First-principles data

Task: estimate the LDA+SOC result for the (11-20) surface of SrRuNiO6 (space group P312) (5.0 Å film).
Answer: largest spin moment on one atom 1.810 μB and largest orbital moment on one atom, in size 0.098 μB

Task: estimate the HSE06 result for antifluorite potassium hexabromoosmate.
Answer: largest spin moment on one atom 1.544 μB

Task: estimate the r2SCAN result for the (11-20) surface of BaFeTeO6 (space group P312) (10.2 Å film) (remark: doubtful).
Answer: largest spin moment on one atom 3.231 μB

Task: estimate the PBEsol result for 6H-perovskite Ba3CaRu2O9 (remark: not the ground state).
Answer: largest spin moment on one atom 1.020 μB

Task: estimate the r2SCAN result for a Li-on-Pb substitution (LiPb) (site 2 of 3) in lead titanium oxide Pb3TiO5 (space group P2_1) (1 out of 12) (remark: doubtful: the result may have an error that comes from the set-up or the analysis).
Answer: largest spin moment on one atom 0.189 μB

Task: estimate the r2SCAN result for an isolated sheet of chromium sulfide chloride (space group Pmmn) (1L).
Answer: largest spin moment on one atom 3.042 μB

Q: What does r2SCAN give for the (11-20) surface plane of rubidium lithium ruthenium fluoride RbLiRuF6 (space group P312) (7.9 Å thick film)?
A: The largest spin moment on one atom is 2.396 μB.

Task: estimate the PBEsol result for neutral In on the As site (InAs) (site 1 of 3) in In5AlAs3Sb3 (space group Pm) (24-site supercell).
Answer: largest spin moment on one atom 0.002 μB

Task: estimate the HSEsol result for the (11-20) surface plane of manganese iridium nitride Mn2IrN (space group P-6m2) (6.6 Å thick film).
Answer: largest spin moment on one atom 3.780 μB

Q: What does PBEsol give for a neutral P vacancy (Vac_{P}) in MgMnVP2O8F2 (space group P-1) (30-site supercell) (remark: doubtful: the result may have an error that comes from the set-up or the analysis)?
A: The largest spin moment on one atom is 2.733 μB.

Q: What does r2SCAN+rVV10 give for the magnesium cobalt oxide MgCoO3 (space group R-3)?
A: The largest spin moment on one atom is 0.703 μB.

Task: estimate the BEEF-vdW result for an isolated sheet of copper vanadium fluoride CuV2F12 (space group P-1) (2 ML).
Answer: largest spin moment on one atom 0.721 μB

Task: estimate the PBEsol+SOC result for the barium uranium manganese sulfide Ba2UMnS6 (space group Fm-3m).
Answer: largest spin moment on one atom 3.720 μB and largest orbital moment on one atom, in size 0.526 μB

Task: estimate the r2SCAN+D3(BJ)-ATM result for the lithium ruthenium bismuth oxide LiRuBi2O6 (space group P2_1/c) (remark: not the ground state).
Answer: largest spin moment on one atom 1.687 μB

Q: What does r2SCAN+rVV10 give for the (010) surface plane of potassium tetrafluoromanganate(III) (space group P2_1/c) (11.5 Å thick film)?
A: The largest spin moment on one atom is 3.413 μB.

Q: What does SCAN+rVV10 give for α-nickel molybdate?
A: The largest spin moment on one atom is 1.660 μB.
Experimentally, NiMoO4 (C2/m) has an ordered moment of 1.45 μB (for Ni, 1.5 K, neutron powder diffraction).

Q: What does PBEsol give for the (110) surface plane of Mn-Pt-Pd compound Mn2PtPd (space group Pmmm) (6.6 Å thick film) (remark: not the ground state; doubtful: differences from other cells or methods may come from unequal k-meshes, smearings or other settings)?
A: The largest spin moment on one atom is 3.920 μB.

Task: estimate the r2SCAN+SOC result for Ba2DySbO6 (space group Fm-3m).
Answer: largest spin moment on one atom 4.775 μB and largest orbital moment on one atom, in size 1.140 μB

Q: What does r2SCAN give for the sodium molybdenum fluoride Na2MoF6 (space group P-31m)?
A: The largest spin moment on one atom is 1.290 μB.

Q: What does HSEsol give for the (11-20) surface plane of magnesium scandium manganese oxide MgSc2MnO6 (space group R-3) (5.3 Å thick film)?
A: The largest spin moment on one atom is 2.645 μB.

Task: estimate the PBEsol result for NaGdS2 (space group R-3m).
Answer: largest spin moment on one atom 6.775 μB

Task: estimate the r2SCAN result for the radium rhodium fluoride RaRhF6 (space group R-3m).
Answer: largest spin moment on one atom 0.608 μB

Task: estimate the mTASK result for dittmarite-type KH2MnPO5 (remark: not the ground state).
Answer: largest spin moment on one atom 4.704 μB

Task: estimate the r2SCAN result for a P-on-Zn substitution (P_{Zn}) (site 1 of 2) in alpha-zinc orthovanadate (1 out of 6) (remark: doubtful).
Answer: largest spin moment on one atom 1.127 μB